First-principles data

AlTaO4 (Cmmm)
functional: DFT-HSE06
computed direct gap E_g,dir: 3.365 eV

MgCdZnO3 (P3m1)
functional: DFT-PBEsol
bulk modulus B_0: 118 GPa

NbWSi4 (Amm2), under biaxial strain of +0.75% in the (010) plane
functional: DFT-PBE
lattice constant a: 4.169 Å
unit-cell edge length b: 3.269 Å
lattice parameter c: 12.86 Å
mass per unit volume: 7.376 g/cm^3
mean nearest-neighbour distance: 2.640 Å
distance from niobium to the closest atom in its first coordination shell: 2.701 Å

L12 Pt3Zn (Pm-3m), on the lattice of Pt3Ag
functional: PW91
density of states N(E) averaged over approximately E_F ± 0.2 eV: 1.051 states/eV per atom
polycrystalline shear modulus in the Voigt-Reuss-Hill approximation: 50.48 GPa
Hill Young's modulus E_H: 136.6 GPa
C11: 199.5 GPa
C12: 132.7 GPa
C44: 66.64 GPa

HfZr2Ta3N6 (Pmm2), under biaxial strain of -0.5% in the (010) plane
functional: DFT-PBEsol
density of states N(E) averaged over approximately E_F ± 0.4 eV: 0.359 states/eV per atom

delta2-MoN
functional: DFT-PBE
density of states N(E) averaged over approximately E_F ± 0.2 eV: 0.783 states/eV per atom
polycrystalline shear modulus in the Voigt-Reuss-Hill approximation: 119.4 GPa
Hill Young's modulus E_H: 320.5 GPa
C11: 537.2 GPa
C12: 240.3 GPa
C13: 228.3 GPa
lab value: MoN (P63mc): shear modulus = 190 GPa (ultrasonic sound velocities)

CrMoN2 (P-6m2)
functional: DFT-PBE
remark: not the ground state
density of states N(E) averaged over approximately E_F ± 0.2 eV: 0.608 states/eV per atom
mean Fermi speed: 2.627 10⁵ m/s
electron spin polarization in an energy window around E_F: 46.30 %
maximum local spin moment: 1.256 μ_B

BeZnO2 (P3m1), under uniaxial strain of -0.5% in the [1-100] direction
functional: DFT-r2SCAN
computed direct gap E_g,dir: 2.661 eV

CaGdCuO4 (I4mm)
functional: MACE-MPA-0 (machine-learned potential)
bulk modulus B_0: 152 GPa

LaAu2 (Imma)
functional: SCAN
density of states N(E) averaged over approximately E_F ± 0.2 eV: 0.719 states/eV per atom

NiCu2Al (Cmmm), -3% biaxial strain in the (010) plane
functional: DFT-PBE
density of states N(E) averaged over approximately E_F ± 0.2 eV: 0.490 states/eV per atom
mean Fermi speed: 4.917 10⁵ m/s
elastic strain energy: 9.128 meV atom⁻¹
average in-plane stress (tensile positive): -4.105 GPa

Sn2GeSeTe2 (P-3m1), +1.6% biaxial strain in the (0001) plane
functional: BLYP
remark: doubtful
elastic strain energy: 3.319 meV atom⁻¹

In2GaPSb2 (P3m1)
functional: r2SCAN+D4
volume: 29.5 Å3/atom

SnO (Cmc2_1)
functional: rev-vdW-DF2
ΔE_f: -1.33 eV atom⁻¹
lab value: SnO (P4/nmm): formation enthalpy = -280.7 kJ/mol (298 K)

gamma TiAl, under 1.5 GPa
functional: DFT-PBE
lattice constant a: 2.812 Å
lattice parameter c: 4.047 Å
mass per unit volume: 3.884 g/cm^3
mean nearest-neighbour distance: 2.812 Å
distance from titanium to the closest atom in its first coordination shell: 2.812 Å
maximum first-shell bond length around titanium: 2.837 Å
lab value: TiAl (tetragonal P4/mmm): a = 2.826, c = 4.074 Å (phase in multiphase Dy-doped Ti-Al alloy, XRD Rietveld refinement); TiAl (γ, L1_0, P4/mmm) at ambient pressure: density = 3.837 g/cm³

cubic CsCdCl3 (Pm-3m), under biaxial strain of -1.5% in the (001) plane
functional: SevenNet-l3i5+D3(BJ) (machine-learned potential)
elastic strain energy: 2.642 meV atom⁻¹
average in-plane stress (tensile positive): -0.997 GPa